First-principles data

r2SCAN gives LaMg2RuO6 (space group No. 4) a max. atomic moment of 1.52 μB, a Js of 0.00 T and an E(lowest non-FM order) − E(FM) of -23 meV per magnetic atom.
r2SCAN+rVV10 gives Ni2FeCl7 (space group No. 12) a max. atomic moment of 3.92 μB, a Js of 0.00 T and an E(lowest non-FM order) − E(FM) of -10 meV per magnetic atom.
PBE gives Ba2MnTaO6 (space group No. 139) a max. atomic moment of 3.11 μB, a Js of 0.00 T and an E(lowest non-FM order) − E(FM) of -21 meV per magnetic atom.
r2SCAN predicts that Na2OsCl6 (space group P21/c) has a max. atomic moment of 1.19 μB, a Js of 0.00 T and an E(lowest non-FM order) − E(FM) of 0.0 meV per magnetic atom.
r2SCAN+U gives Fe3O(BO3)2 (space group No. 2) a max. atomic moment of 3.67 μB, a Js of 0.00 T and an E(lowest non-FM order) − E(FM) of -150.5 meV per magnetic atom.
r2SCAN+rVV10 gives Rb2NiBr6 (space group No. 225) a max. atomic moment of 1.00 μB and a Js of 0.09 T.
r2SCAN+U gives CaFe7O12 (space group No. 71) (remark: the magnetic order is undecided) a max. atomic moment of 3.93 μB, a Js of 0.00 T and an E(lowest non-FM order) − E(FM) of -163 meV per magnetic atom.
r2SCAN gives Ba2CrNbO6 (space group No. 166) a max. atomic moment of 2.30 μB, a Js of 0.00 T and an E(lowest non-FM order) − E(FM) of -25 meV per magnetic atom.
r2SCAN+rVV10 gives YCrI (space group No. 164) a max. atomic moment of 2.97 μB, a Js of 0.00 T, an absolute DOS spin polarization at EF of 0.0 % and an E(lowest non-FM order) − E(FM) of -613.3 meV per magnetic atom.
r2SCAN+U gives Rb3CrO(CO3)2 (space group No. 10) a max. atomic moment of 2.28 μB, a Js of 0.00 T and an E(lowest non-FM order) − E(FM) of -109 meV per magnetic atom.
PBE gives AgMnF4 (space group No. 109) a max. atomic moment of 3.16 μB, a Js of 0.51 T and an E(lowest non-FM order) − E(FM) of 2 meV per magnetic atom.
r2SCAN gives MnOsO4 (space group No. 65) a max. atomic moment of 2.77 μB, a Js of 0.26 T, an absolute DOS spin polarization at EF of 46 % and an E(lowest non-FM order) − E(FM) of 42 meV per magnetic atom.
r2SCAN predicts that Cs2VF6 (space group No. 139) (remark: the magnetic order is undecided) has a max. atomic moment of 0.76 μB, a Js of 0.06 T and an E(lowest non-FM order) − E(FM) of 0.0 meV per magnetic atom.
r2SCAN predicts that NaCrN2 (space group No. 122) has a max. atomic moment of 1.00 μB, a Js of 0.22 T, an absolute DOS spin polarization at EF of 100 % and an E(lowest non-FM order) − E(FM) of 70 meV per magnetic atom.
r2SCAN gives La6LuY2Ir (space group No. 63) a max. atomic moment of 0.10 μB, a Js of 0.03 T, an absolute DOS spin polarization at EF of 2 % and an E(lowest non-FM order) − E(FM) of 0.0 meV per magnetic atom.
r2SCAN gives Sc2TiFeIr4B2 (space group No. 127) (remark: the magnetic order is undecided) a max. atomic moment of 0.45 μB, a Js of 0.00 T, an absolute DOS spin polarization at EF of 0.0 % and an E(lowest non-FM order) − E(FM) of 0.0 meV per magnetic atom.
r2SCAN predicts that KCo4O8 (space group No. 87) (remark: the magnetic order is undecided) has a max. atomic moment of 0.51 μB, a Js of 0.00 T, an absolute DOS spin polarization at EF of 0.0 % and an E(lowest non-FM order) − E(FM) of -1.8 meV per magnetic atom.
r2SCAN gives MnPtGa4 (space group No. 131) a max. atomic moment of 3.10 μB, a Js of 0.00 T, an absolute DOS spin polarization at EF of 0.0 % and an E(lowest non-FM order) − E(FM) of -136 meV per magnetic atom.
r2SCAN predicts that RbCr4O8 (space group I4/m) has a max. atomic moment of 1.95 μB, a Js of 0.74 T, an absolute DOS spin polarization at EF of 100 % and an E(lowest non-FM order) − E(FM) of 25 meV per magnetic atom.
r2SCAN gives Fe3Rh2 (space group No. 166) a max. atomic moment of 3.25 μB, a Js of 2.01 T, an absolute DOS spin polarization at EF of 50 % and an E(lowest non-FM order) − E(FM) of 129 meV per magnetic atom. Measurements on Fe0.6Rh0.4 (alloy) find a saturation moment per atom of 2.26 μB (0 K).
r2SCAN gives K2MnP (space group No. 129) a max. atomic moment of 3.77 μB, a Js of 0.00 T, an absolute DOS spin polarization at EF of 0.0 % and an E(lowest non-FM order) − E(FM) of -403 meV per magnetic atom.
r2SCAN+U gives MnFeF5 (space group No. 9) a max. atomic moment of 4.10 μB, a Js of 0.00 T and an E(lowest non-FM order) − E(FM) of -73 meV per magnetic atom.
r2SCAN gives V2Mn4BeAl (space group No. 129) a max. atomic moment of 3.23 μB, a Js of 0.91 T and an absolute DOS spin polarization at EF of 15 %.
r2SCAN predicts that K2TcI6 (space group No. 14) has a max. atomic moment of 2.39 μB, a Js of 0.00 T and an E(lowest non-FM order) − E(FM) of -7 meV per magnetic atom.
r2SCAN+U predicts that Fe8Si3O16 (space group No. 6) has a max. atomic moment of 3.94 μB, a Js of 1.09 T and an E(lowest non-FM order) − E(FM) of -84 meV per magnetic atom.
r2SCAN gives Mn2CoGa (space group No. 216) a max. atomic moment of 3.48 μB, a Js of 0.44 T, an absolute DOS spin polarization at EF of 62 % and an E(lowest non-FM order) − E(FM) of -110 meV per magnetic atom. Experiment gives it a saturation moment per atom of 0.525 μB (5 K, magnetometry).
r2SCAN predicts that K3PdO3 (space group P-1) has a max. atomic moment of 0.36 μB, a Js of 0.00 T and an E(lowest non-FM order) − E(FM) of -7 meV per magnetic atom.
r2SCAN+rVV10 gives Cr2RhVS6 (space group No. 148) a max. atomic moment of 2.68 μB, a Js of 0.00 T and an E(lowest non-FM order) − E(FM) of -6.4 meV per magnetic atom.
r2SCAN+rVV10 gives GdPtCu2Zn2 (space group No. 20) a max. atomic moment of 7.04 μB, a Js of 0.00 T, an absolute DOS spin polarization at EF of 0.0 % and an E(lowest non-FM order) − E(FM) of -8 meV per magnetic atom.
r2SCAN gives NaMnNi2P2 (space group No. 164) a max. atomic moment of 3.50 μB, a Js of 0.00 T, an absolute DOS spin polarization at EF of 0.0 % and an E(lowest non-FM order) − E(FM) of -8 meV per magnetic atom.
r2SCAN gives LiNbO3-type LiReO3 a max. atomic moment of 0.64 μB, a Js of 0.00 T, an absolute DOS spin polarization at EF of 0.0 % and an E(lowest non-FM order) − E(FM) of -39 meV per magnetic atom.
r2SCAN predicts that YCo4Ga (space group P-6m2) has a max. atomic moment of 1.81 μB, a Js of 0.77 T, an absolute DOS spin polarization at EF of 49 % and an E(lowest non-FM order) − E(FM) of 58.2 meV per magnetic atom. In experiments on YCo4Ga (alloy, P6/mmm), the saturation moment per atom is 0.7167 μB (4 K, magnetisation to 9 T). In experiments on YCo4Ga (alloy, P6/mmm), the ordered moment is 1.6 μB (for Co, 2 K, powder neutron diffraction).